With DFT (r2SCAN), we obtain for β-ZnP2 in P2_1/c, #14 a theoretical bandgap energy of 0.97 eV. When ZnP2 (P21/c) is measured, the band gap is 1.6 eV (beta, monoclinic, exciton optical spectroscopy). With hybrid DFT (HSE06), we obtain for a random alloy of Ga1.75Y0.25O3 in C2/m a theoretical bandgap energy of 4.09 eV.